{"formula": "4H-Ag", "sg": "P6_3/mmc", "case": "-3% uniaxial strain along [0001]", "xc": "DFT (r2SCAN)", "cell volume per atom [Å³ per atom]": 17.2, "measured": "unstrained Ag (P63/mmc): volume = 18.04 Å³/atom (diffraction)"}
{"formula": "AgAu4Sn", "sg": "F-43m", "xc": "DFT (LDA)", "cell volume per atom [Å³ per atom]": 18.9}
{"formula": "NiCuAl4", "sg": "P3m1", "case": "-3% biaxial strain in the (10-10) plane", "xc": "SCAN+rVV10", "electronic density of states near the Fermi level (within about 0.2 eV) [states/eV per atom]": 0.311}
{"formula": "AuRhS2", "sg": "P6_3/mmc", "xc": "N12", "remark": "without LO-TO splitting", "ω_max(Γ) [cm⁻¹]": 429}